DFT results

GeO2 (germanium dioxide), (101) surface slab, t ≈ 7 Å, outermost O atoms replaced with S by PBEsol → IP 6.21 eV
ZnTe (zinc telluride), (110) facet, d_slab = 13.1 Å by PBEsol → IP 5.23 eV; vs observed: ionisation energy = 5.75 eV ((110) face)
MgScSe2I(100) surface in I-4m2, tetragonal, d_slab = 6.4 Å by rev-vdW-DF2 → IP 5.05 eV
Si (silicon), (001) facet, 10.9 Å thick hydrogen-passivated film by HSE06@PBE → IP 5.36 eV